{"compound": "monoclinic LaNbO4 (lanthanum niobate)", "space_group": "P2/c", "system": "on the lattice of LuNbO4", "method": "DFT (PBEsol)", "calculated minimum direct band gap [eV]": 3.795, "lab value": "unstrained LaNbO4 (monoclinic fergusonite, C2/c): band gap 4.35 eV (powder, UV-vis diffuse reflectance)"}
{"compound": "pyroxene-type BiGaO3", "system": "+2.4% uniaxial strain along [001]", "method": "hybrid DFT (HSE06)", "calculated minimum direct band gap [eV]": 3.161}
{"compound": "trigonal BaSrAl2Ga2O8", "space_group": "P-3", "method": "hybrid DFT (HSE06)", "calculated minimum direct band gap [eV]": 5.398}
{"compound": "hexagonal gallium(III) nitride", "system": "+3% biaxial strain in the (11-20) plane, other dimensions held", "method": "BEEF-vdW", "calculated minimum direct band gap [eV]": 1.181, "lab value": "unstrained GaN (wurtzite, P63mc): band gap 3.39 eV (298 K)"}
{"compound": "trigonal ScCu2YO4", "space_group": "P-3m1", "system": "on the lattice of ScCu2InO4", "method": "DFT (LDA)", "calculated minimum direct band gap [eV]": 2.395}
{"compound": "Al5P4Sb", "space_group": "R3m", "system": "+1% biaxial strain in the (0001) plane", "method": "MGGAC", "calculated minimum direct band gap [eV]": 1.720}
{"compound": "ZnGaAlS2O2", "space_group": "C2", "system": "+2% biaxial strain in the (001) plane", "method": "rSCAN", "calculated minimum direct band gap [eV]": 2.067}
{"compound": "cubic RhPSe", "space_group": "P213", "method": "hybrid DFT (HSE06)", "calculated minimum direct band gap [eV]": 2.187}
{"compound": "rhombohedral CsAcSeTe", "space_group": "R3m", "system": "-2.4% uniaxial strain along [0001], other dimensions held", "method": "hybrid DFT (HSE06)", "calculated minimum direct band gap [eV]": 3.038, "strain energy E_s [meV/atom]": 3.378, "uniaxial stress (+ tensile, − compressive) [GPa]": -1.078}
{"compound": "MgZn3O4", "space_group": "P-4m2", "system": "on the lattice of CdZn3O4", "method": "DFT (r2SCAN)", "calculated minimum direct band gap [eV]": 1.525, "lab value": "MgZn3O4 (alloy, P63mc): band gap 3.83 eV (film, optical absorption)"}
{"compound": "Cu2BiAlOSe3", "space_group": "P1", "method": "evGW0@r2SCAN", "calculated minimum direct band gap [eV]": 1.199}
{"compound": "tetragonal BaMg2P2", "space_group": "I4/mmm", "method": "MS2", "calculated minimum direct band gap [eV]": 1.553}
{"compound": "triclinic CuInSiTe3Se", "space_group": "P1", "method": "DFT (r2SCAN)", "calculated minimum direct band gap [eV]": 1.244}
{"compound": "ScInGa2N4", "space_group": "P3m1", "system": "at 4.5 GPa", "method": "hybrid DFT (HSE06)", "calculated minimum direct band gap [eV]": 2.325}
{"compound": "tetragonal Al5As2Sb3", "space_group": "I-4m2", "system": "on the lattice of Ga5As2Sb3", "method": "DFT (LDA)", "calculated minimum direct band gap [eV]": 1.098}
{"compound": "trigonal AlBNP", "space_group": "P3m1", "system": "-3% uniaxial strain along [1-100], other dimensions held", "method": "SCAN", "calculated minimum direct band gap [eV]": 1.660}
{"compound": "monoclinic Na2Al2P2S", "space_group": "C2/m", "method": "LAK", "calculated minimum direct band gap [eV]": 2.975}
{"compound": "monoclinic YScAl2N4", "space_group": "C2/m", "method": "DFT (r2SCAN)", "calculated minimum direct band gap [eV]": 2.108}
{"compound": "MgCdSi2As4", "space_group": "I-4", "system": "-1.2% uniaxial strain along [110]", "method": "r2SCAN+D3(BJ)", "calculated minimum direct band gap [eV]": 1.642}
{"compound": "Pb3MgSe4", "space_group": "R-3m", "method": "DFT (r2SCAN)", "calculated minimum direct band gap [eV]": 0.840}
{"compound": "rhombohedral Ga3AlAs2Sb2", "space_group": "R3m", "system": "-1% uniaxial strain along [1-100]", "method": "Hartree-Fock", "calculated minimum direct band gap [eV]": 5.571}
{"compound": "Rb2BiSbO4", "space_group": "C2", "system": "-1.5% uniaxial strain along [100]", "method": "vdW-DF-cx", "remark": "doubtful: it relaxed to a cell whose proportions differ from the given one's by over 8%", "calculated minimum direct band gap [eV]": 1.715}
{"compound": "tetragonal Rb5NaSOTe", "space_group": "P4mm", "method": "DFT (r2SCAN)", "calculated minimum direct band gap [eV]": 1.364}
{"compound": "monoclinic NaBiO2", "space_group": "C2/c", "method": "hybrid DFT (HSE06)", "calculated minimum direct band gap [eV]": 1.814}
{"compound": "monoclinic LaAuTe2", "space_group": "C2/m", "method": "DFT (PBEsol)", "calculated minimum direct band gap [eV]": 0.888}
{"compound": "SrBaTi2N4", "space_group": "P4mm", "method": "DFT (PBEsol)", "calculated minimum direct band gap [eV]": 0.732}
{"compound": "trigonal Al3NP2", "space_group": "P3m1", "method": "hybrid DFT (HSE06)", "calculated minimum direct band gap [eV]": 0.904}
{"compound": "rhombohedral Ba2AuAs", "space_group": "R-3m", "method": "hybrid DFT (HSE06)", "calculated minimum direct band gap [eV]": 1.197}
{"compound": "monoclinic TlSbF6 (thallium hexafluoroantimonate)", "space_group": "C2/m", "method": "sX-LDA", "calculated minimum direct band gap [eV]": 5.027}
{"compound": "hexagonal SiC (silicon carbide)", "space_group": "P-6m2", "system": "at 1 GPa", "method": "r2SCAN0", "calculated minimum direct band gap [eV]": 3.624, "lab value": "SiC (3C, F-43m) at ambient pressure: smallest direct gap 6.0 eV (298 K)"}
{"compound": "orthorhombic CdZn3S2Se2", "space_group": "Cmm2", "method": "DFT (r2SCAN)", "calculated minimum direct band gap [eV]": 1.794}
{"compound": "trigonal CaCu2Se2", "space_group": "P-3m1", "method": "hybrid DFT (HSE06)", "calculated minimum direct band gap [eV]": 1.833, "hole effective mass (harmonic mean over directions) [m_0]": 0.332}